Calculated properties

| Crystal | Space group | Case | measured | Theory | Remark | Calculated band gap [eV] |
|---|---|---|---|---|---|---|
| tungsten molybdenum selenide (WMoSe₄) | P6̄m2 | +0.5% (0001) biaxial strain | Mo0.5W0.5Se2 (monolayer, P63/mmc): optical gap = 1.57 eV (monolayer, 300 K, photoluminescence) | PBE+D3(BJ) | - | 0.8 |
| lithium calcium silicate | P3₁21 | uniaxial strain ε = +2.4% along [0001] | - | HSE06@PBE | - | 6.6 |
| rhenium manganese indium carbide (Re₃Mn₃In₂C₂) | P4̄m2 | -4.5% (001) biaxial strain | - | PBEsol | not the ground state | 0.0 |
| γ-GaSe | R3m | +0.75% biaxial strain in the (0001) plane | unstrained GaSe (R3m): band gap = 2.0 eV | PBEsol0 | - | 1.8 |
| MoSSe | - | two-dimensional (2D) nanosheet, under an in-plane biaxial strain of +1.5% | - | PBEsol | - | 1.5 |
| GeSe₂Sn | R3̄m | uniaxial strain ε = +0.75% along [11̄00] | - | WC | - | 0.0 |
| SSeTi | P3m1 | in the SnSSe lattice | - | rev-vdW-DF2 | doubtful: the gap is so narrow that the bands may be crossed or inverted | 0.1 |
| GeSi | P6̄m2 | P = 1 GPa | Si0.5Ge0.5 (alloy, amorphous): optical gap = 1.43 eV (film, hydrogenated a-Si,Ge:H, about 50 at.% Ge, magnetron sputtered, Tauc plot) | GFN1-xTB (tight binding) | doubtful: the gap is so narrow that the bands may be crossed or inverted | 0.1 |